DFT results

* ZnMn2O4 (space group I41/amd, No. 141), -2.4% strain applied along the [001] axis: PBEsol (remark: not the ground state) largest local spin magnetic moment μ_spin 3.614 μ_B, energy relative to the unstrained structure 2.324 meV per atom, uniaxial stress (+ tensile, − compressive) -2.639 GPa
* calcite-type FeCO3: PBE (remark: not the ground state) largest local spin magnetic moment μ_spin 3.568 μ_B; vs observed: ordered moment = 5 μB (calcite type, for Fe, neutron diffraction)
* Li2NiW2O8 (space group P-1, No. 2), biaxially strained by -1% in the (010) plane: mBJ largest local spin magnetic moment μ_spin 1.809 μ_B; vs observed: Li2NiW2O8 (P-1): ordered moment = 1.8 μB (for Ni, at 1.5 K, by neutron diffraction, on a powder)
* Ag2Ni3NbO8 (space group R-3m): PBE+U largest local spin magnetic moment μ_spin 1.670 μ_B
* Ba2FeTaO6 (space group Fm-3m, No. 225): LDA largest local spin magnetic moment μ_spin 3.832 μ_B
* Ba3NiRuO6 (space group C2/c, No. 15): PBE+U largest local spin magnetic moment μ_spin 1.750 μ_B
* Hf2TiTaO8 (space group P2): WC largest local spin magnetic moment μ_spin 0.492 μ_B
* Sr2RuTiO6 (space group P4/mmm, No. 123), biaxially strained by +1.6% in the (001) plane: PBE (remark: doubtful) largest local spin magnetic moment μ_spin 0.499 μ_B
* MnC2O6 (space group P21/c, No. 14): PBE+D3(BJ) largest local spin magnetic moment μ_spin 2.894 μ_B
* La2Ni5Ga5 (space group Amm2): PBE largest local spin magnetic moment μ_spin 0.000 μ_B
* Ag2NiCr3O8 (space group R-3m, No. 166): PBE+U largest local spin magnetic moment μ_spin 2.830 μ_B
* CuCrS2 (space group R3m, No. 160), biaxially strained by -2% in the (0001) plane: LDA largest local spin magnetic moment μ_spin 2.692 μ_B; vs observed: unstrained CuCrS2 (R3m): ordered moment = 2.37 μB (for Cr, by neutron diffraction)
* Li12Mn4SO11 (space group Amm2, No. 38), biaxially strained by +3% in the (010) plane: PBEsol (remark: not the ground state) largest local spin magnetic moment μ_spin 2.913 μ_B, energy relative to the unstrained structure 8.695 meV per atom, direction-averaged in-plane stress σ_ip (positive for tension) 4.247 GPa
* monoclinic Cr3Te4, antiferromagnetic order between adjacent (010) planes: HSE06 largest local spin magnetic moment μ_spin 3.441 μ_B; vs observed: Cr3Te4 (monoclinic, C2/m): ordered moment = 2.68 μB (single crystal, for Cr, 3 K, field-dependent magnetization M(H))
* CrVSe4 (space group Imma), at 2 GPa: HSE06 largest local spin magnetic moment μ_spin 2.888 μ_B
* SrCoMn3O8 (space group R-3m): PBE+U largest local spin magnetic moment μ_spin 3.200 μ_B
* LiFeAs2O7 (space group C2, No. 5), in the unit cell of LiScAs2O7: PBEsol largest local spin magnetic moment μ_spin 4.004 μ_B; vs observed: unstrained LiFeAs2O7 (C2): ordered moment = 4.28 μB (for Fe, incommensurate spiral structure, neutron powder diffraction)
* rhombohedral CrCl3, -2.25% strain applied along the [11-20] axis: rVV10 largest local spin magnetic moment μ_spin 2.627 μ_B, energy relative to the unstrained structure 2.275 meV per atom, uniaxial stress (+ tensile, − compressive) -1.462 GPa; vs observed: unstrained CrCl3 (R-3): ordered moment = 2.86 μB (single crystal, for Cr, 5.5 K, single-crystal neutron diffraction)
* Ni7Ru (space group Fm-3m, No. 225): PBEsol largest local spin magnetic moment μ_spin 0.781 μ_B, Poisson's ratio from the Hill-averaged bulk and shear moduli 0.302, longitudinal sound velocity v_l (polycrystalline) 6.220 km s⁻¹, isotropic aggregate V_S 3.311 km s⁻¹, elastic Debye temperature θ_D 498.0 K
* MgCdCo2O4 (space group Pm): PBE largest local spin magnetic moment μ_spin 2.607 μ_B
* GdYBr6, two-dimensional structure, biaxial in-plane strain ε = -0.5%: PBE largest local spin magnetic moment μ_spin 6.767 μ_B, energy relative to the unstrained structure 0.244 meV per atom, mean normal membrane stress (tension positive) -0.103 N/m
* LaGdV2O6 (space group P4/mmm, No. 123), under 4 GPa: PBE (remark: not the ground state) largest local spin magnetic moment μ_spin 6.668 μ_B
* VCo2Au (space group P63mc): PBE largest local spin magnetic moment μ_spin 1.890 μ_B
* V5Bi4Sb5 (space group P4/n, No. 85): PBE largest local spin magnetic moment μ_spin 0.000 μ_B